AgInSn (P2/m) by PET-MAD-S 1.6 (machine-learned potential) => isotropic shear modulus μ (Hill approximation) 14.44 GPa, Young's modulus (Voigt–Reuss–Hill average) 39.91 GPa, polycrystalline Poisson's ratio ν (Hill average) 0.382, longitudinal acoustic velocity (polycrystalline average) 3.038 km/s, speed of sound (shear waves, polycrystal) 1.327 km/s, elastic Debye temperature θD 156.8 K
tetragonal WPtCu (P4/nmm) by r2SCAN+D3(BJ)+SOC => mean density of states in a window of roughly ±0.2 eV centred on EF 0.414 states/eV per atom
orthorhombic CsMgAgS2 (Cmme), +3% biaxial strain in the (010) plane, other dimensions held by TASK => calculated min. direct gap 4.018 eV
La2Pt2Mg (Immm) by PBEsol => D_calc 9.962 g/cm3, average nearest-neighbor distance 2.856 angstrom, unit cell dimension a 4.602 angstrom, b 5.862 angstrom, lattice parameter c 8.556 angstrom, average of the 4 shortest interatomic distances from the Mg site 2.758 angstrom
orthorhombic La2PtNiZn4 (Amm2) by HSE12 => calculated E_gap 0.0 eV
orthorhombic Ag2CuAl (Pmmm) by WC => mean density of states in a window of roughly ±0.2 eV centred on EF 0.281 states/eV per atom, Fermi velocity averaged over the Fermi surface 10.97 10⁵ m/s
zincblende beryllium sulfide (F-43m), +2% biaxial strain in the (110) plane, other dimensions held by OFR2 => elastic strain energy 7.851 meV per atom, half-trace of the in-plane stress tensor (compression negative) 4.365 GPa
CuHg2GaTeS3 (P1) by GAM => V/N 26 A^3/atom
Sr2OI2 (Ibam), -1% biaxial strain in the (100) plane by HSEsol+SOC => calculated min. direct gap 4.064 eV
MgIr2Sn2 (P-3m1) by r²SCAN => lowest zone-centre optic mode frequency (negative when imaginary) 77.23 cm^-1
cubic ScAu4Al (F-43m) by PBEsol => formation energy per atom -0.3 eV/atom
tetragonal HfZr3Zn2In2 (I4mm) by r²SCAN => D_calc 8.451 g/cm3, average nearest-neighbor distance 2.933 angstrom, unit cell dimension a 4.346 angstrom, lattice parameter c 16.91 angstrom, average distance d_avg from Zr to the 12 nearest atoms 3.049 angstrom, average distance d_avg from Hf to the 12 nearest atoms 3.043 angstrom
trigonal MoSiGe (P3_212) by LDA => formation energy per atom -0.3 eV/atom
BaZrSb2O8 (P-3m1) by r²SCAN => calculated min. direct gap 3.324 eV
cubic Ga4AsBi3 (P-43m) by SevenNet-0 (machine-learned potential) => formation energy per atom 0.0 eV/atom
chalcopyrite copper aluminum disulfide (I-42d) by PBEsol+U => V/N 18 A^3/atom; vs experiment: volume = 18.38 Å³/atom (diffraction)